Calculated properties

A neutral La vacancy in Mg₄LaCu in P6̄2m (54-atom cell, from the pure elements) was studied in r2SCAN, where its formation energy equals 2.9 eV.
Within AM05, a neutral B vacancy in Ba₂SrB₂O₆ in C2/m (33-atom cell) is found to have a net spin moment of the cell of 3 μB and a largest spin moment on one atom of 1.029 μB.
Within PBEsol, a neutral Nb vacancy in Cu₃NbS₃Se in R3m (32-atom cell, from the pure elements) is found to have a formation energy of 5.7 eV.
The (101) surface of Ta4Nb5Rh in P4/mmm (9.6 Å film) was studied in PBEsol, where its calculated band gap equals 0.0 eV.
Within r2SCAN, a neutral N interstitial in CaF2 in Pnma (48-atom cell) is found to have a net spin moment of the cell of 1 μB and a largest spin moment on one atom of 0.516 μB.
Within PET-OMAD-S (machine-learned potential), Rh₂PdAl₃ in P4/mmm is found to have a formation energy of -1.0 eV/atom.
Ta substituting for Np in NpAl2 in Fd-3m (1 in 8) was studied in MACE-MPA-0 (machine-learned potential), where its substitution energy equals 0.4 eV.
Within HISS, UPdSn in P63/mmc is found to have a calculated band gap of 0.0 eV. When it is measured, the band gap is 0 eV (CaIn2 type, a metal, no gap).
A Br substitutional on S (site 2 of 2) in ordered CdS₀.₇₅Se₀.₂₅ in C2/m (1 in 12) was studied in r2SCAN, where its substitution energy equals -0.2 eV.
FrNa₂P in Pmmn was studied in HSE06, where its calculated widest gap near the Fermi level equals 0.595 eV and its calculated gap between filled and empty levels equals 0.595 eV.
Within HSE06, Te substituting for Ca in Ca2Nb2O7 in Fd-3m (1 in 8) is found to have a substitution energy of 7.3 eV.
Within r2SCAN, a Sn substitutional on In (10-fold site) in BaLa₃In₂ in Pmc2₁ (1 in 8) is found to have a substitution energy of -0.6 eV.
A neutral In vacancy (site 2 of 2) in MgIn₂VO₆ in R3 (40-atom cell) was studied in PBEsol+DMFT, where its largest lasting moment of a d shell in the paramagnet equals 0.983 μB and its largest instantaneous moment of a d shell equals 1.563 μB.
Cu2MnGeS4 in Pmn21 was studied in PBEsol, where its largest spin moment on one atom equals 4.012 μB. Measurements on it find an ordered moment of 4.3 μB (for Mn, neutron diffraction).
Within r2SCAN, Ti₃Cu₂ in I4/mmm is found to have a lattice constant a of 3.078 Å, a lattice constant c of 15.55 Å, a density of 6.100 g/cm³, a mean distance to the nearest neighbour of 2.622 Å and a shortest distance between two atoms of 2.528 Å.
A Pd substitutional on Au in BaMg₂Au in R3m (1 in 8) was studied in r2SCAN, where its lattice constant a equals 4.809 Å, its lattice constant c equals 18.12 Å, its mean distance from the doped site to its 7 nearest neighbours equals 2.866 Å and its change in volume per atom equals -0.491 %.